First-principles data

Crystal & Symmetry & Case & Theory & Remark & Result & experimental value \\
\hline
Rh-Au-Sn compound Rh$_2$AuSn$_4$ & C2/m & - & r²SCAN & - & bulk modulus 107 GPa & - \\
gadolinium copper zinc antimonide Gd$_3$Cu$_2$ZnSb$_4$ & I$\bar{4}$2d & - & r²SCAN & the magnetic order is undecided & largest atomic moment 7.11 μB; magnetisation 0.39 T; size of the spin polarisation at Fermi level 20 %; lead of parallel spins over the best other order -9 meV per magnetic atom & - \\
rubidium sodium cerium fluoride Rb$_2$NaCeF$_6$ & Fm$\bar{3}$m & - & r2SCAN+U & - & volume 18.5 Å³ per atom & - \\
lead tantalum sulfide PbTa$_3$S$_6$ & P6$_3$/mcm & - & r²SCAN & - & bulk modulus 72 GPa & - \\
GdBN$_2$ & R$\bar{3}$c & - & r²SCAN & - & elongation of the equilibrium shape 1; flatness of the equilibrium shape 1.48; share of the equilibrium shape on its main form of face 28 %; mean surface energy of the equilibrium shape 1.70 J/m²; formation energy of a 5 nm particle -1.433 eV per atom; sphericity of the equilibrium shape 0.94 & - \\
Sc-V-Al compound ScV$_2$Al$_{20}$ & Fd$\bar{3}$m & - & r²SCAN & - & volume 16.0 Å³ per atom & volume = 16.56 Å³/atom (diffraction) \\
Zr-Co-Cu-Sn compound Zr$_2$CoCuSn$_2$ & P3m1 & (10$\bar{1}$3) surface & r²SCAN & - & surface energy 1.68 J/m² & - \\
cadmium tin nitride CdSnN$_2$ & Pna2$_1$ & - & r²SCAN & - & formation energy 0.11 eV per atom & - \\
Sr2PdGe & Amm2 & - & r²SCAN & - & magnetic moment 0.00 μB per atom & - \\
(0001)-oriented BaAl$_2$Sb$_2$O$_7$ surface & R32 & - & r2SCAN+rVV10 & may be polar & surface energy 1.91 J/m² & - \\
CuSbS3 & R-3 & - & an optimally tuned hybrid (PBE-based) & - & tuned share of exact exchange at short range 20.9 %; spread of the Wannier function that it's tuned on 2.21 Å² & - \\
NiZrTe2 & Cmce & - & r2SCAN+rVV10 & - & magnetic moment 0.00 μB per atom & - \\
Fe-Rh compound Fe$_3$Rh & P4/mmm & - & r²SCAN & - & bulk modulus 202 GPa & - \\
barium lutetium tantalum oxide Ba$_7$LuTa$_{16}$O$_{48}$ & Cm & - & B3LYP & the magnetic order is undecided & magnetic moment 0.01 μB per atom & - \\
Ag2HgSiTe2Se2 & C2 & neutral Te vacancy, Te-rich & r2SCAN+rVV10 & - & formation energy 1.51 eV & - \\
CdGaSbSe & R3m & - & r2SCAN+rVV10 & - & computed least direct gap 0.61 eV & - \\
yttrium tantalum nitride Y$_3$TaN$_4$ & Cmmm & (201) surface & r²SCAN & - & surface energy 1.16 J/m² & - \\
nickel zinc silicide Ni$_2$ZnSi & Fm$\bar{3}$m & - & r²SCAN & - & density 7.87 g/cm³; energy above competing phases 59 meV/atom; cohesive energy 4.23 eV/atom; states at Fermi level 0.40 per eV per atom & - \\
niobium telluride Nb$_3$Te$_4$ & P6$_3$/m & (10$\bar{1}$0) surface, slab: large & the study of adsorption in HSE06 (starting from r2SCAN+rVV10's structures) & - & adsorption energy of CO by HSE06 -2.36 eV & - \\
rubidium yttrium vanadium oxide Rb$_3$YV$_2$O$_8$ & P$\bar{3}$m1 & (0001) surface & r²SCAN & may be polar & surface energy 0.70 J/m² & - \\
silver cadmium gallium selenide AgCd$_2$GaSe$_4$ & Cm & - & HSE & - & complexity factor of the holes in HSE06 2.1; hole mass in HSE06, in the lightest direction 0.21 mₑ; hole mass in HSE06, in the heaviest direction 4.01 mₑ; least vertical distance from the holes' band to the next, near its edge, in HSE06 0.23 eV; assured complexity factor of the holes in HSE06 2.1; assured density-of-states mass of the holes in HSE06 0.86 mₑ & - \\
lithium holmium germanide LiHoGe & P$\bar{6}$2m & - & r²SCAN & 4f moments left out & magnetic moment 0.00 μB per atom & - \\
Ga$_8$SbAs$_7$ & F$\bar{4}$3m & - & HSE & - & magnetic moment 0.00 μB per atom & - \\
Sc-Ta-Ru compound ScTaRu$_2$ & Fm$\bar{3}$m & - & GGA-PBEsol & - & density 11.44 g/cm³; energy above competing phases -55 meV/atom; states at Fermi level 0.11 per eV per atom & - \\